DFT results

Within DD-PBE0, orthorhombic C₅H₃At₂N (Fmm2, no. 42) is found to have a calculated minimum direct energy gap of 4.681 eV.
Y5AgSe8 (I-4) was studied in HSE12s, where its calculated minimum direct energy gap equals 2.602 eV and its median optical excitation energy equals 5.300 eV.
scheelite-type PbWO₄ (I4₁/a, no. 88) (uniaxially strained by +1% along [001]) was studied in DFT-HSE06, where its calculated minimum direct energy gap equals 4.659 eV, its E(ε) − E(0) equals 0.220 meV per atom and its σ_uniaxial (tensile > 0) equals 0.632 GPa. Experiment gives unstrained PbWO4 (I41/a) an optical gap of 4.2 eV (room-temperature reflectance maximum).
monoclinic MgZnO₂ (Cm, no. 8) (-1.6% biaxial strain parallel to (001)) was studied in DFT-PBEsol, where its calculated minimum direct energy gap equals 1.762 eV. As measured, MgZnO2 (alloy, P63mc) has a band gap of 4.5 eV (film).
Within DD-RSH-CAM, Ca2ScBiO6 (Fm-3m) is found to have a calculated minimum direct energy gap of 5.257 eV.
Within TASK, monoclinic ScCuS₂O₈ (C2/m, no. 12) is found to have a calculated minimum direct energy gap of 2.462 eV.
Within SCAN, monoclinic TaI₃Br (C2/m, no. 12) is found to have a calculated minimum direct energy gap of 0.590 eV.
trigonal MgCdHg₂S₄ (P3m1, no. 156) (cell parameters taken from MgCdHg₂Se₄) was studied in DFT (LDA) (remark: doubtful: the gap is so narrow that the bands may be crossed or inverted), where its calculated minimum direct energy gap equals 0.076 eV.
rhombohedral SrMg₂Sb₂O₈ (R-3, no. 148) (+2.25% (0001) biaxial strain, out-of-plane dimension fixed) was studied in DFT-HSE06, where its calculated minimum direct energy gap equals 3.742 eV, its mh* (harmonic average over directions) equals 2.986 m_0, its E(ε) − E(0) equals 8.586 meV per atom and its mean biaxial stress (tension positive) equals 4.574 GPa.
monoclinic AuCl₃ (P2₁/c, no. 14) (uniaxially strained by -1% along [100]) was studied in evGW0@r²SCAN, where its calculated minimum direct energy gap equals 4.109 eV.
trigonal In₂Zn₂O₅ (P-3m1, no. 164) was studied in DFT (LDA), where its calculated minimum direct energy gap equals 1.266 eV.
Within HSE06+D3, delta-GaSe (uniaxially strained by -2.4% along [1-100]) is found to have a calculated minimum direct energy gap of 2.167 eV, an E(ε) − E(0) of 4.025 meV per atom and a σ_uniaxial (tensile > 0) of -2.261 GPa. Measurements on GaSe (P63mc) find a band gap of 2.3 eV (film, 3 layers, 77 K, scanning tunnelling spectroscopy).
Within B1WC, monoclinic C₂H₁₀BN (P2₁/c, no. 14) (under an applied pressure of 1.5 GPa) is found to have a calculated minimum direct energy gap of 7.919 eV.
Within mTASK, rhombohedral NaLi₂Rh₃S₆ (R-3, no. 148) (uniaxially strained by +1.6% along [0001]) is found to have a calculated minimum direct energy gap of 1.694 eV.
Within HSE06+D3, hexagonal SiHBr₃ (P6₃, no. 173) (under an applied pressure of 8 GPa) is found to have a calculated minimum direct energy gap of 5.230 eV.
Ga7AsSb6 (I-4m2) was studied in DFT-r2SCAN, where its calculated minimum direct energy gap equals 0.352 eV.
monoclinic AlBiS (C2/m, no. 12) (cell parameters taken from InBiS) was studied in HSE06+D3(BJ), where its calculated minimum direct energy gap equals 1.422 eV.
trigonal NaCaSbCl₆ (P312, no. 149) was studied in DFT-PBEsol, where its calculated minimum direct energy gap equals 3.303 eV.
BaB2GeO6 (R-3) was studied in DFT-r2SCAN, where its calculated minimum direct energy gap equals 5.145 eV.
Within PBE0@PBE, beta-BeO (+0.5% biaxial strain parallel to (001)) is found to have a calculated minimum direct energy gap of 9.752 eV. In the lab, unstrained BeO (P63mc) shows a band gap of 10.5 eV.
Within DFT-r2SCAN, tetragonal Cs₂TeCl₂Br₄ (I4/mmm, no. 139) is found to have a calculated minimum direct energy gap of 2.622 eV.
Within DFT-HSE06, orthorhombic AlAsO₄ (C222₁, no. 20) (-3% (001) biaxial strain, out-of-plane dimension fixed) is found to have a calculated minimum direct energy gap of 6.244 eV and a mh* (harmonic average over directions) of 2.680 m_0.
La2AlLuO6 (Pm) (+2% uniaxial strain along [001]) was studied in HSE06@PBE, where its calculated minimum direct energy gap equals 5.168 eV.
orthorhombic Hg₃ZnSe₄ (Amm2, no. 38) (+1% biaxial strain parallel to (100)) was studied in DFT-HSE06, where its calculated minimum direct energy gap equals 0.228 eV.